Calculated properties

Rb2SnAs2 in Ibam | hybrid DFT (HSE06) | lattice parameter a 7.539 angstrom | unit-cell parameter b 14.10 angstrom | cell parameter along the c axis 6.982 angstrom; vs experiment: a = 7.454, b = 13.974, c = 6.942 Å (diffraction, on the paper's own axes)
Hf2TiMoC2N2 in C2 | DFT (r2SCAN) | lattice parameter a 6.278 angstrom | unit-cell parameter b 8.983 angstrom | cell parameter along the c axis 4.428 angstrom | density 10.37 g/cm3 | avg. NN distance rNN 2.181 angstrom | average distance d_avg from Ti to the 6 nearest atoms 2.221 angstrom
CuSe3Te4Y8 in R-3m, no. 166, Br-on-Se substitution (Br_Se), 1 of 6 replaced | DFT (r2SCAN) | lattice parameter a 8.422 angstrom | cell parameter along the c axis 21.04 angstrom | average of the 6 shortest interatomic distances from the doping site 3.029 angstrom | lattice volume change on a per-atom basis 0.531 %
NiAs-type SeTi, Mg-on-Ti substitution (Mg_Ti), 1 of 18 replaced | DFT (r2SCAN) | lattice parameter a 3.487 angstrom | cell parameter along the c axis 6.649 angstrom | average of the 6 shortest interatomic distances from the doping site 2.633 angstrom | lattice volume change on a per-atom basis 2.048 %
AuBBa2Pd6 in R-3m, no. 166, Ag-on-Pd substitution (Ag_Pd), 1 of 24 replaced | DFT (r2SCAN) | lattice parameter a 5.909 angstrom | cell parameter along the c axis 20.03 angstrom | d_avg (doped site to nearest atom) 2.296 angstrom | lattice volume change on a per-atom basis 0.434 %
S5SeZn6 in C2, no. 5 | hybrid DFT (HSE06) | lattice parameter a 12.23 angstrom | unit-cell parameter b 5.470 angstrom | cell parameter along the c axis 7.737 angstrom
Pd4Si, (101) film, about 9 Å thick | DFT-PBEsol | lattice parameter a 5.522 angstrom | unit-cell parameter b 7.333 angstrom | avg. NN distance rNN 2.360 angstrom | thickness between the outermost atoms 7.820 angstrom
Al26P27Te in F-43m, no. 216 | DFT (r2SCAN) | lattice parameter a 16.51 angstrom
Al8Mn4Y in I4/mmm, no. 139, Fe-on-Mn substitution (Fe_Mn), 12.5% Fe substitution | DFT (r2SCAN) | lattice parameter a 8.816 angstrom | cell parameter along the c axis 5.168 angstrom | lattice volume change on a per-atom basis 7.513 %
antiperovskite Co3NPd, In-on-Pd substitution (In_Pd), 1 of 8 replaced | DFT (r2SCAN) | lattice parameter a 3.795 angstrom | average of the 12 shortest interatomic distances from the doping site 2.698 angstrom | lattice volume change on a per-atom basis 0.435 %
Ba2AlTe4 in P21/m | DFT (r2SCAN) | lattice parameter a 8.163 angstrom | unit-cell parameter b 6.778 angstrom | cell parameter along the c axis 9.926 angstrom
chalcopyrite ZnSnP2 in I-42d, Mg substituting for Zn, 1 in 8 | DFT (r2SCAN) | lattice parameter a 5.677 angstrom | cell parameter along the c axis 11.35 angstrom | average of the 4 shortest interatomic distances from the doping site 2.496 angstrom | lattice volume change on a per-atom basis 1.276 %
AgAlY in P3m1, no. 156, Cu-on-Ag substitution (Cu_Ag), 1 of 18 replaced | DFT (r2SCAN) | lattice parameter a 4.597 angstrom | cell parameter along the c axis 7.053 angstrom | average of the 3 shortest interatomic distances from the doping site 2.586 angstrom | lattice volume change on a per-atom basis -0.468 %
Ca5CdCu2 in Fmmm, no. 69, Sr-on-Ca substitution (Sr_Ca) (9-fold site), 1 of 20 replaced | DFT (r2SCAN) | lattice parameter a 11.19 angstrom | unit-cell parameter b 11.21 angstrom | cell parameter along the c axis 14.80 angstrom | average of the 9 shortest interatomic distances from the doping site 3.481 angstrom | lattice volume change on a per-atom basis 1.144 %
SeTeTlY in P-6m2, no. 187 | hybrid DFT (HSE06) | lattice parameter a 4.286 angstrom | cell parameter along the c axis 16.05 angstrom
CaCo2P2 in P3221, no. 154, As-on-P substitution (As_P), 16.7% As substitution | hybrid DFT (HSE06) | lattice parameter a 6.333 angstrom | cell parameter along the c axis 6.565 angstrom | average of the 4 shortest interatomic distances from the doping site 2.273 angstrom | lattice volume change on a per-atom basis 2.193 %